Calculated properties

* ilmenite-type zinc metagermanate (#148): GW (G0W0 from HSE06) calculated widest gap near the Fermi level 5.247 eV, calculated gap between filled and empty levels 5.247 eV
* antifluorite magnesium germanide, Rh dopant on a Mg site, 3.12% Rh-doped: PBE0 (remark: doubtful: the k-mesh, or the interpolation on it, may be too coarse) calculated widest gap near the Fermi level 0.791 eV, calculated gap between filled and empty levels 0.791 eV, net spin moment of the cell 3 μB, largest spin moment on one atom 0.307 μB [expt.: undoped Mg2Ge (antifluorite, Fm-3m): band gap = 0.54 eV (298 K, indirect)]
* Hg2GeTe4 (#82): DD-RSH-CAM calculated widest gap near the Fermi level 0.848 eV, calculated gap between filled and empty levels 0.848 eV [expt.: band gap = 0.4 eV (polycrystal, Goldsmid-Sharp estimate from the measured Seebeck maximum)]
* Cd3HgZn2S6 (P3m1), Te substituting for S (site 5 of 6), 1 in 18: DD-r²SCANH calculated widest gap near the Fermi level 2.204 eV, calculated gap between filled and empty levels 2.204 eV
* CsGdZnTe3 (#63): r²SCAN calculated widest gap near the Fermi level 1.605 eV, calculated gap between filled and empty levels 1.605 eV [expt.: optical gap = 2.13 eV (at an unstated temperature, by optical absorption, on a single crystal)]
* MgAl2O4 (magnesium aluminum oxide) (#141), Au dopant on an Al site, 1/8 substitution: DD-PBE0 calculated widest gap near the Fermi level 4.037 eV, calculated gap between filled and empty levels 4.037 eV
* X1-lutetium oxyorthosilicate: HSE calculated widest gap near the Fermi level 6.351 eV, calculated gap between filled and empty levels 6.351 eV [expt.: Lu2SiO5 (C2/c): optical gap = 6.6 eV (8 K)]
* HfSnTe4 (#36), neutral Hf vacancy defect, supercell of 36 atoms: HSE06+D3(BJ) calculated widest gap near the Fermi level 0.203 eV, calculated gap between filled and empty levels 0.000 eV
* FrNaH2 (#129), neutral H vacancy defect (4-fold site), supercell of 32 atoms: BEEF-vdW calculated widest gap near the Fermi level 1.862 eV, calculated gap between filled and empty levels 0.524 eV
* monoclinic tungsten(VI) oxide (#14), Zn dopant on a W site (site 2 of 2), 1/8 substitution: DD-PBE0 (remark: doubtful: the run may have ended in a false, metastable or unconverged electronic or spin state) calculated widest gap near the Fermi level 0.582 eV, calculated gap between filled and empty levels 0.000 eV, net spin moment of the cell 4 μB, largest spin moment on one atom 0.926 μB [expt.: WO3 (P21/c): band gap = 2.6 eV (n-type)]
* ordered ZnSnP1.5Sb0.5 (#5): GW (G0W0 from r²SCAN) calculated widest gap near the Fermi level 0.875 eV, calculated gap between filled and empty levels 0.875 eV
* ZrTi2O6 (#5), neutral O vacancy defect (site 3 of 3), supercell of 36 atoms: GGA-PBEsol calculated widest gap near the Fermi level 2.817 eV, calculated gap between filled and empty levels 0.927 eV